Calculated properties

SrCaMgTe3 in C2/c; DFT-PBEsol (remark: doubtful); effective mass of electrons 0.35 m₀
Ca2LaAlN in P4/mmm; DFT-r2SCAN; mean density of states in a window of roughly ±0.2 eV centred on EF 0.934 states/eV per atom; orientationally averaged unscreened plasma frequency 3.000 eV; free-carrier plasma energy in the ab plane 2.938 eV; intraband plasma energy for polarisation parallel to the c axis 3.120 eV; bulk resistivity × MFP, directional mean 18.02 10⁻¹⁶ Ω m²; ab-plane ρ × λ 20.83 10⁻¹⁶ Ω m²
PZT 50/50 (Pb2ZrTiO6) in Cm, -3% biaxial strain in the (010) plane; HSE06+BSE; refractive index n at 589 nm with electron-hole interaction 2.646 [measured: PbZr0.5Ti0.5O3 (alloy, P4mm): refractive index = 2.54 (film, ellipsometry at 633 nm)]
LiAgAl2 in P4/mmm; DFT-PBEsol (remark: doubtful: the cell is unstable against strain in DFT); stiffness matrix element C11 59.47 GPa; stiffness matrix element C12 86.60 GPa; stiffness matrix element C13 57.41 GPa; stiffness matrix element C33 92.81 GPa; stiffness matrix element C44 46.21 GPa
Cr3WSb8 in P422, -1.2% biaxial strain in the (110) plane; DFT-r2SCAN; computed Eg 0.00 eV
CaCu4In in F-43m, -1.5% uniaxial strain along [001]; DFT-HSE06; mean density of states in a window of roughly ±0.2 eV centred on EF 0.388 states/eV per atom; strain energy Es 0.943 meV/atom; σ (uniaxial, tension positive) -1.247 GPa
CoAu3 in R-3m; DFT (LDA) (remark: doubtful: it includes the strain energy of another functional's geometry); ΔEf 0.22 eV per atom
AuPt2 in P-3m1; PET-OMAD-S (machine-learned potential); average volume per atom 15.6 Å3/atom